Simulation summary

When TiVO₄ (P-42₁m) (+1% [110] uniaxial strain) is calculated with PBEsol, the density of states within about 0.4 eV of the Fermi level is 0.391 states/eV per atom, the spin polarisation near the Fermi level is 80.63 %, the largest spin moment on one atom is 0.765 μB, the energy relative to the unstrained cell is 1.212 meV/atom and the uniaxial stress, positive in tension is 3.668 GPa.

Experiment gives Co (Fm-3m) a volume of 11.13 Å³/atom (291 K, diffraction). We ran r²SCAN on fcc Co and found that its volume is 10.8 Å³/atom.

We ran PBEsol on LiGaVS₄ (Imma) (biaxially strained by +3% in the (100) plane) and found that its volume is 18.4 Å³/atom.

When a 2D sheet of AlI₃ (+2% in-plane biaxial strain) is calculated with r2SCAN+D3(BJ), the electron affinity is 3.67 eV.

When Mn₂FeCo (P4/mmm) is calculated with SevenNet-0 (machine-learned potential), the shear modulus (Hill average) is 57.83 GPa, the Young's modulus (Hill average) is 143.9 GPa, the elastic constant C11 is 102.6 GPa, the elastic constant C12 is 79.26 GPa, the elastic constant C13 is 94.10 GPa and the elastic constant C33 is 133.6 GPa.

We ran HSE06@PBE on InAl5As6 (Cm) and found that its calculated smallest direct gap is 1.919 eV.

We ran PBE+D3(BJ) on HfPtSSe₃ (P3m1) and found that its density of states within about 0.2 eV of the Fermi level is 0.106 states/eV per atom.

When GePbCSn (P-4m2) is calculated with PET-OMat-S (machine-learned potential), the bulk modulus is 58 GPa.